monoclinic TaWMo$_2$Se$_8$ (space group Cm) (+2.25% uniaxial strain along [001]) was studied in PBE+D3(BJ), where its theoretical band gap equals 0.00 eV.
tetragonal K$_3$HI$_2$ (space group P4/mmm) was studied in DFT (LDA), where its theoretical band gap equals 3.40 eV.
Within DFT-PBE, tetragonal Cr$_6$RuCoN$_2$ (space group P4/mmm) is found to have a theoretical band gap of 0.00 eV.
cubic NaI (space group Pm-3m) was studied in B3LYP, where its theoretical band gap equals 3.65 eV. Measurements on NaI (phase not stated) find a band gap of 5.9 eV (single crystal, direct).
Within HSE06@PBE, orthorhombic SrIn$_2$Se$_4$ (space group Cccm) is found to have a theoretical band gap of 2.53 eV.
trigonal Ga$_3$PBiSb (space group P3m1) was studied in DFT-PBEsol, where its theoretical band gap equals 0.00 eV.
Within DFT-PBEsol, MnCr2CoGe2 (space group P3m1) (remark: not the ground state) is found to have a theoretical band gap of 0.00 eV.
Within PW91+SOC, tetragonal Sn$_2$CGe (space group P-4m2) (at 3 GPa) is found to have a theoretical band gap of 0.00 eV.
Within PBE0@PBE, rhombohedral KLaAsCl (space group R3m) is found to have a theoretical band gap of 3.43 eV.
Sr2BiNbO6 (space group Pmm2) was studied in PBE0@PBE, where its theoretical band gap equals 3.46 eV.
Within BLYP, bcc In is found to have a theoretical band gap of 0.00 eV. In experiments on In (phase not stated), the band gap is 0 eV (a metal, no gap).
rhombohedral Zr$_2$Rh$_4$AlPb (space group R-3m) was studied in DFT (LDA), where its theoretical band gap equals 0.00 eV.
Within DFT (LDA), trigonal MgCd$_2$PAs (space group P3m1) (remark: doubtful: the gap is so narrow that the bands may be crossed or inverted) is found to have a theoretical band gap of 0.06 eV.
Within HSE06@PBE, trigonal ordered W$_{0.5}$Mo$_{0.5}$SSe (space group P3m1) (+3.6% shear strain between [11-20] and [0001]) is found to have a theoretical band gap of 1.12 eV. In experiments on W0.5Mo0.5SSe (alloy, P63/mmc), the optical gap is 1.74 eV (nanostructure, UV-Vis absorbance).
Within r²SCAN+D3(BJ), rutile SnO2 (space group P42/mnm) (+2.4% biaxial strain in the (110) plane) is found to have a theoretical band gap of 1.35 eV. In the lab, SnO2 (P42/mnm) shows a band gap of 3.6 eV (n-type).
tetragonal IrO$_2$ (space group P4$_2$/mnm) (-4.5% biaxial strain in the (001) plane) was studied in DFT-PBE, where its theoretical band gap equals 0.00 eV. As measured, unstrained IrO2 (rutile, P42/mnm) has a band gap of 0 eV (metallic, no gap).
CuAu-ordered Al$_{0.5}$Ga$_{0.5}$N was studied in DFT (LDA), where its theoretical band gap equals 3.21 eV.
Within DFT-PBEsol, Ti5NbN6 (space group P-3m1) is found to have a theoretical band gap of 0.00 eV.
trigonal H$_2$CdO$_2$ (space group P-3m1) (-1.6% biaxial strain in the (0001) plane) was studied in DFT (LDA), where its theoretical band gap equals 1.64 eV. Measurements on H2CdO2 (P-3m1) find a band gap of 4.45 eV (nanostructure, 40 nm, optical absorption).
Within WC, a 2D slab of PbSnGeTe$_4$ is found to have a theoretical band gap of 0.00 eV.
Within PBEsol+D3, AuBiSSe (space group R3m) (at 3 GPa) is found to have a theoretical band gap of 0.94 eV.
Sn2Si3C5 (space group R3m) was studied in DFT-r2SCAN, where its theoretical band gap equals 0.00 eV.
Within GFN1-xTB (tight binding), trigonal ordered W$_{0.5}$Mo$_{0.5}$S$_{0.5}$Se$_{1.5}$ (space group P3m1) (-0.8% uniaxial strain along [11-20]) is found to have a theoretical band gap of 0.70 eV.
Within DFT-PBEsol, TiGeSi2O8 (space group Immm) (+2% biaxial strain in the (100) plane) is found to have a theoretical band gap of 1.69 eV.